DFT results

Mg3S2Se (Immm) by LDA -> volume per atom 18 A^3/atom
rhombohedral InGa3P3Sb (R3m), -0.5% (0001) biaxial strain by r2SCAN+SOC -> volume per atom 24 A^3/atom
LaY2Sn (P4/mmm) by r2SCAN+D3(BJ)-ATM -> volume per atom 30 A^3/atom
tetragonal Mg3BN3 (magnesium boronitride) (P4/mmm), under uniaxial strain of +2.4% in the [001] direction by PET-OMat-S (machine-learned potential) -> volume per atom 11 A^3/atom; vs measured: unstrained Mg3BN3 (P63/mmc): volume = 12.46 Å³/atom (diffraction)
monoclinic WN (tungsten mononitride) (Cm) by optB86b-vdW -> volume per atom 11 A^3/atom; vs measured: WN (P-6m2): volume = 10.23 Å³/atom (diffraction)
tetragonal Rh-Ni compound Rh4Ni (I4/m), under 10 GPa pressure by SG4 -> volume per atom 13 A^3/atom
cubic Ca6SnO8 (calcium tin oxide) (Fm-3m), under 3 GPa pressure by HSE06 -> volume per atom 14 A^3/atom
tetragonal Zr4TiNb3Ge4 (zirconium titanium niobium germanide) (I-42m) by r²SCAN -> volume per atom 19 A^3/atom